Calculated properties

| crystal | symmetry | system | method | remark | result | lab value |
|---|---|---|---|---|---|---|
| AuRe3Se4 | P-1 | - | HSE06 | - | calculated least direct gap 0.59 eV; calculated band gap with spin-orbit coupling 0.42 eV | - |
| CuLi2F6 | P4_2/mnm, no. 136 | - | HSE06 | - | calculated least direct gap 2.02 eV | - |
| Tl5Gd3O12 | R-3 | - | HSE06 | - | calculated least direct gap 1.63 eV | - |
| Be4ScC2N | R-3m, no. 166 | - | HSE06 | - | calculated least direct gap 2.06 eV | - |
| Mg2SbN3 | Cmme, no. 67 | NM calculation | r2SCAN | - | calculated least direct gap 1.86 eV | - |
| Sn4O5F6 | Cmmm, no. 65 | - | HSE06 | - | calculated least direct gap 2.78 eV; density 4.89 g/cm³; energy above competing phases 138 meV/atom | - |
| Nb2Fe2YCa2NaO12 | Cc, no. 9 | - | r²SCANh | - | calculated least direct gap 2.76 eV; density 4.87 g/cm³; energy above competing phases 51 meV/atom | - |
| Mn2MgSr2P2O2 | I4/mmm, no. 139 | - | r2SCAN | - | calculated least direct gap 1.07 eV | - |
| CaB2H8 | Fddd, no. 70 | - | HSE06 | - | calculated least direct gap 4.45 eV | - |
| AgBe2AlS4 | Pc | - | r²SCANh | - | calculated least direct gap 4.21 eV; calculated band gap with spin-orbit coupling 4.15 eV; density 3.33 g/cm³; energy above competing phases 51 meV/atom | - |
| NbGdSiN4 | Ama2, no. 40 | - | r²SCAN+rVV10 | - | calculated least direct gap 2.43 eV | - |
| 2H-tungsten diselenide | P6_3/mmc, no. 194 | - | HSE06 | - | calculated least direct gap 1.94 eV | smallest direct gap = 1.69 eV (0 K, reflectance of the A exciton) |
| RuGa2O7 | P2_1/c, no. 14 | - | r²SCAN+rVV10 | - | calculated least direct gap 0.24 eV | - |
| InMo3F12 | R-3m | - | r2SCAN | - | calculated least direct gap 2.09 eV | - |
| CrSrO2 | Cmcm, no. 63 | - | HSE06 | - | calculated least direct gap 3.03 eV | - |
| BaHfSe3 | Pnma | - | r²SCANh | - | calculated least direct gap 1.24 eV; calculated band gap with spin-orbit coupling 1.17 eV; density 6.66 g/cm³; energy above competing phases -21 meV/atom | - |
| Be4SiN4 | Pmm2 | - | HSE06 | - | calculated least direct gap 4.40 eV | - |
| Sm2SiO5 | P2_1/c, no. 14 | - | r²SCANh | 4f levels left out | calculated least direct gap 6.42 eV | - |
| HgCs2P | R-3m, no. 166 | - | HSE06 | - | calculated least direct gap 1.87 eV; calculated band gap with spin-orbit coupling 1.48 eV | - |
| CsBi2CuS4 | Cmc21 | - | r²SCANh | - | calculated least direct gap 1.28 eV; density 5.69 g/cm³; energy above competing phases 9 meV/atom | - |
| potassium metaphosphate (KPO3) | Pbcm, no. 57 | NM calculation | r²SCAN0 | - | calculated least direct gap 8.67 eV; density 2.85 g/cm³ | KPO3 (phase not stated): density = 2.39 g/cm³ |
| Na4KPI2 | R-3m, no. 166 | - | r2SCAN | - | calculated least direct gap 0.77 eV | - |
| iron(II,III) oxide (Fe3O4) | I2_12_12_1, no. 24 | - | r²SCAN+U | - | calculated least direct gap 0.93 eV | - |
| AlGaO3 | R-3, no. 148 | - | HSE06 | - | calculated least direct gap 6.17 eV | AlGaO3 (alloy, R-3c): band gap = 6.45 eV (film, XPS energy-loss onset) |